r2SCAN run on SrCaAuSb (F-43m), +0.75% uniaxial strain along [100] (remark: without LO-TO splitting) finished: highest Γ-point phonon frequency = 150 cm⁻¹
LDA run on Hf1 N3 Ti1 W1 (I4mm, tetragonal) (remark: doubtful) finished: D(E) averaged from about 0.2 eV below to about 0.2 eV above E_F = 0.321 states/eV per atom
PET-OMAD-S (machine-learned potential) run on MgAl2O4 spinel finished: directionally averaged lattice thermal conductivity κ_L at 300 K = 30.74 W m⁻¹ K⁻¹, mean phonon thermal conductivity κ_ph at 300 K, excluding phonon-isotope scattering = 31.14 W m⁻¹ K⁻¹ [lab value: thermal conductivity 15 W/(m K) (ceramic)]
r2SCAN run on C2 N2 Nb1 W3 (Pmm2, orthorhombic) finished: volume per atom = 10.5 Å^3/atom
PBEsol run on Be1 S1 Se2 Te1 Zn3 (Cm, monoclinic) finished: electron band mass = 0.17 mₑ
r2SCAN run on As2 Ga3 N1 (P3m1, trigonal), +2.4% biaxial strain in the (10-10) plane (remark: without LO-TO splitting) finished: highest Γ-point phonon frequency = 559 cm⁻¹
r2SCAN+D3(BJ) run on α-CdP2 (remark: without LO-TO splitting) finished: highest Γ-point phonon frequency = 471 cm⁻¹ [lab value: CdP2 (P43212): highest zone-centre phonon 465.7 cm⁻¹ (single crystal, infrared reflectance)]
r2SCAN run on Ba2 Mn1 O3 (Immm, orthorhombic), on the lattice of Sr2MnO3 (remark: without LO-TO splitting) finished: highest Γ-point phonon frequency = 557 cm⁻¹
r2SCAN run on Ca1 Cu4 Rh1 (F-43m, cubic), on the lattice of CaAgCu4 finished: bulk resistivity at room temperature = 36.8 μΩ·cm
r2SCAN+rVV10 run on S5 Sn3 Te1 (P3m1, trigonal) finished: volume per atom = 24.5 Å^3/atom
rVV10 run on TiZrS3Se (Pm) finished: volume per atom = 22.2 Å^3/atom
PET-OMat-S (machine-learned potential) run on Ba2 Pt2 Zn1 (Immm, orthorhombic) finished: formation energy = -0.66 eV atom⁻¹
r2SCAN run on In2NP (P3m1) (remark: without LO-TO splitting) finished: highest Γ-point phonon frequency = 543 cm⁻¹
HSE06 run on CaMgZn2Ga (I-4m2) finished: formation energy = -0.25 eV atom⁻¹
HSE06+D3 run on C1 O2 (R-3m, rhombohedral), at 1.5 GPa (remark: doubtful: two programs disagree under rVV10) finished: calculated lowest direct bandgap = 9.435 eV
HSE06 run on Mg1 Pb1 S5 Se1 Sn4 (Pm, monoclinic) (remark: doubtful: it includes the strain energy of another functional's geometry) finished: formation energy referenced to the P2/m phases of MgPbSn4Se6 and MgPbSn4S6 = 2.387 meV atom⁻¹
PBEsol run on ordered Sr0.5Ca0.5Sb2 (P-1, triclinic), -0.5% biaxial strain in the (001) plane finished: volume per atom = 28.7 Å^3/atom
PBEsol run on chalcopyrite CuInTe2, -0.5% biaxial strain in the (110) plane finished: lowest optical-branch frequency at the BZ center (negative for an imaginary mode) = 47.37 cm⁻¹
r2SCAN run on Br1 Cl1 Cs2 F2 (I4mm, tetragonal) finished: volume per atom = 30.0 Å^3/atom
TM run on Al2 B5 N6 P1 (R3m, rhombohedral), +1.5% biaxial strain in the (0001) plane finished: D(E) averaged from about 0.4 eV below to about 0.4 eV above E_F = 0.029 states/eV per atom
PBEsol run on Al6 Y1 Zr1 (P-6m2, hexagonal) finished: formation energy = -0.43 eV atom⁻¹
SevenNet-0 (machine-learned potential) run on Cr1 Hf4 (I4/m, tetragonal), at 6 GPa finished: lowest optical-branch frequency at the BZ center (negative for an imaginary mode) = 54.18 cm⁻¹
r2SCAN+D3(BJ) run on C1 F5 N1 S2 (P-1, triclinic), at 2 GPa finished: maximum first-shell N–neighbour separation r_max = 1.218 angstrom, volumetric strain = -12.29 %
PBEsol run on Y2Sc3In2N7 (R3m), -1.5% biaxial strain in the (0001) plane finished: ΔE vs. the undeformed cell = 7.595 meV atom⁻¹, average in-plane stress (tensile positive) = -6.676 GPa